Computed values

[r2SCAN, corrected for spin-orbit coupling] C15 HfCo2 (space group Fd-3m): formation energy = -0.28 eV/atom; vs experiment: formation enthalpy -118.2 kJ/mol, or -0.4084 eV/atom (298 K, direct synthesis calorimetry)